Simulation summary

CuPt-ordered GaAlAs2 [R3m], (11-20) surface, 12.1 Å film by HSE06@PBE => ionization potential (IP) 5.49 eV
Te1 Zn1, (110) slab, slab thickness = 4.4 Å by PBEsol => ionization potential (IP) 5.38 eV [lab value: ionisation energy = 5.75 eV ((110) face)]